As measured, CoSi (P213) has a Debye temperature of 625 K (single crystal, from elastic constants, from measured low-temperature elastic constants). With PET-OMAD-S (machine-learned potential), we obtain for B20 CoSi (space group P213, cubic) a v_L (polycrystal) of 7.506 km s⁻¹, an isotropic aggregate V_S of 4.181 km s⁻¹ and an elastic-constant Debye temperature T_D of 632.3 K. Calculations on CsK2AgO2 (space group I4/mmm) with PBEsol yield an elastic-constant Debye temperature T_D of 188.5 K. As measured, ZnS (F-43m) has a thermal conductivity of 0.26 W/(cm K) (zincblende, 300 K). With PBEsol, we obtain for zinc-blende ZnS (space group F-43m) (remark: doubtful) an orientation-averaged phonon thermal conductivity at 300 K of 41.21 W/mK. As measured, PdTe2 (P-3m1) has a bulk modulus of 62.9 GPa (trigonal layered CdI2-type, powder, 300 K, high-pressure XRD). Calculations on merenskyite (PdTe2) with PET-OMAD-S (machine-learned potential) yield a bulk modulus K of 76 GPa.